formula, symmetry, system, theory, remark, result, experimental value
NaCl-type SrS, -, -, PBE, -, V/N 27.8 Å3/atom, volume 27.14 Å³/atom (diffraction)
Cs3Rb3Cl3IBr2, Cmm2, "neutral Cl vacancy (next to 2 Br, 4 Cl, 4 Cs and 4 Rb), 36-atom cell", r2SCAN, -, total spin magnetic moment of the cell 1 Bohr magnetons; largest atomic spin magnetic moment 0.020 Bohr magnetons, -
InGa2AlS6, R3, "neutral Li interstitial defect, periodic cell with 30 atoms", r2SCAN, -, calculated largest spacing between adjacent energy levels near the Fermi level 1.696 eV; calculated ε(lowest unoccupied) − ε(highest occupied) 0.000 eV, -
ZnSiTe3, R3m, "isolated sheet, 3 monolayers", rev-vdW-DF2, -, electronic density of states near the Fermi level (within about 0.2 eV) 0.473 states/eV per atom, -
MoO3, Pm-3m, "Ta substituting for Mo, 1 in 8", PBE+rVV10L, doubtful: it includes the strain energy of another functional's geometry, substitutional energy -1.70 eV, -
Hf2Ta2NbC5, Cm, "neutral Hf antisite on the Ta site (site 1 of 2), periodic cell with 30 atoms", r2SCAN, -, average outward movement of the atoms coordinating the defect site 0.028 angstrom; max. displacement of host atoms 0.031 angstrom, -
Al3Co, -, "(111) thin film, approx. thickness 11 Å, Ag instead of the outermost Al", PBE, -, electronic density of states near the Fermi level (within about 0.2 eV) 0.469 states/eV per atom, -
TaSnS2, P63/mmc, "neutral O interstitial defect, periodic cell with 32 atoms", PBE, -, electronic density of states near the Fermi level (within about 0.4 eV) 0.301 states/eV per atom, -
Nb4C2PS, P-6m2, -, PBE, -, lowest optical phonon frequency at Γ (imaginary shown as negative) 100.9 cm-1, -
Ru3Ag, P4/mmm, "(110) facet, film 3.8 angstroms in thickness", PBE, -, electronic density of states near the Fermi level (within about 0.2 eV) 1.752 states/eV per atom, -
CuAgBr2, R3m, "(11-20) surface, 4.1 Å film", PBEsol, -, ionisation energy 5.02 eV, -
h-TiAl2, -, "(010) facet, film 18.1 angstroms in thickness", PBE, doubtful: it includes the strain energy of another functional's geometry, surface formation energy 1.55 J/m², -
TaNbO5, Pmm2, "Mo substituting for Nb (site 1 of 2), 1 in 4", PBE, doubtful, total spin magnetic moment of the cell 0.332 Bohr magnetons; largest atomic spin magnetic moment 0.189 Bohr magnetons, -
Mn2V2O7, C2/m, -, PBEsol, doubtful: this method may have relaxed the cell to another structure than the given one, average bond length from V to its 4 closest atoms 1.753 angstrom, -
Ga2S2Te, I41md, "neutral Ga interstitial, periodic cell with 30 atoms", PBEsol, -, calculated largest spacing between adjacent energy levels near the Fermi level 0.756 eV; calculated ε(lowest unoccupied) − ε(highest occupied) 0.000 eV, -
AlGaSb2, P-4m2, -, LDA, doubtful: it includes the strain energy of another functional's geometry, GaSb–AlSb mixing energy (F-43m endmembers as reference) 4.255 meV/atom, -
4H-Ge, -, "(0001) facet, 13.4 Å thick hydrogen-passivated film", r2SCAN, -, calculated band gap Eg 0.54 eV, -
SnGeSSe3, -, "Al atom occupying a Ge lattice site in a sheet, doped with 25% aluminum", WC, doubtful, total spin magnetic moment of the cell 0.004 Bohr magnetons; largest atomic spin magnetic moment 0.001 Bohr magnetons, -
NiAg3, Pm-3m, "(111) facet, film 9.0 angstroms in thickness", PBEsol, -, calculated band gap Eg 0.00 eV, -
Cs2Y2Hg2SeS5, Amm2, -, MS2, -, calculated band gap Eg 2.24 eV, -
In2GaP2As, Imm2, -, LDA, -, calculated largest spacing between adjacent energy levels near the Fermi level 0.343 eV; calculated ε(lowest unoccupied) − ε(highest occupied) 0.343 eV, -
IrAg, P-6m2, -, PBEsol, -, electronic density of states near the Fermi level (within about 0.4 eV) 1.048 states/eV per atom, -
Ge2SSe, P21/m, "sheet, 2 layers", WC, -, ionisation energy 4.88 eV, "Ge2SSe (alloy, Pnma): ionisation energy 5.6 eV (XPS)"
rock-salt MgSe, Fm-3m, -, HSE06, -, calculated band gap Eg 2.67 eV, "MgSe (zincblende, F-43m): band gap 4.0 eV"
Ti2CO2, I-4m2, "sheet, 2 layers", MACE-MPA-0+D3(BJ) (machine-learned potential), -, cleaving energy 1.01 J/m², -
ordered Ta0.5Nb0.5S2, P2/m, -, r2SCAN, doubtful: it includes the strain energy of another functional's geometry, TaS2–NbS2 mixing energy (P-3m1 endmembers as reference) -3.569 meV/atom, -
CoAl, P4/mmm, "Zn atom occupying an Al lattice site, biaxial ε∥ = -2% on (001), doping level 1/16", PBE, -, unit-cell edge length a 2.794 angstrom; cell length c 2.907 angstrom; average distance from the dopant site to its 8 nearest neighbors 2.470 angstrom; change in cell volume per atom -0.054 %, -
zinc-blende AlP, -, "Te atom occupying a P lattice site, 1 in every 16 substituted", revPBE, doubtful, total spin magnetic moment of the cell 0.111 Bohr magnetons; largest atomic spin magnetic moment 0.015 Bohr magnetons, -
WAsBr, -, "P atom occupying an As lattice site in a sheet, in-plane biaxial strain ε = +2%, substitution fraction 1/12", PBEsol, -, unit-cell edge length a 3.305 angstrom; vertical height h between the lowest and highest atoms 3.585 angstrom; average distance from the dopant site to its 3 nearest neighbors 2.446 angstrom; relative variation of the area per atom 0.000 %, -
Zn2GeO4, I-42d, -, PBEsol, -, unit-cell edge length a 7.137 angstrom; cell length c 6.636 angstrom, -
LiSbO3, R-3, -, r2SCAN+D3(BJ), -, V/N 11.1 Å3/atom, LiSbO3 (Pnna): volume 10.78 Å³/atom (diffraction)
TaSiC2, P3m1, "Nb substituting for Ta (site 1 of 2), 1 in 8", MACE-MPA-0 (machine-learned potential), -, substitutional energy 0.08 eV, -